Simulation summary

r²SCAN run on LiSc2NbN4 in Fmm2, orthorhombic finished: volume = 11 Å3/atom
optB88-vdW run on half-Heusler HfIrAs finished: volume = 19 Å3/atom
HSE06+D3 run on SiBiTe3 in P-31m, trigonal finished: volume = 34 Å3/atom
MACE-MPA-0 (machine-learned potential) run on WRu3Ge4 in R3, rhombohedral finished: volume = 15 Å3/atom
PET-OMAD-S (machine-learned potential) run on In3Ga2P5 in I-4m2, tetragonal finished: volume = 23 Å3/atom
r²SCAN run on ScMnFe2C in P4/mmm, tetragonal (remark: doubtful) finished: volume = 13 Å3/atom
HSE12s+SOC run on Ta2MoO6 in P4_2/mnm, tetragonal finished: volume = 11 Å3/atom
EAM (force field) run on MoFe2Pt3 in P4/mmm finished: volume = 14 Å3/atom
HSE06 run on Zn5SSe2Te2 in I-4m2 finished: volume = 25 Å3/atom
r2SCAN+rVV10 run on cubic barium fluoride finished: volume = 20 Å3/atom; vs experimental value: volume = 19.86 Å³/atom (diffraction)
r²SCAN run on Ti2NbZn3 in P4/mmm, tetragonal finished: volume = 15 Å3/atom
r²SCAN run on InAu2Sb in Cm, monoclinic finished: volume = 23 Å3/atom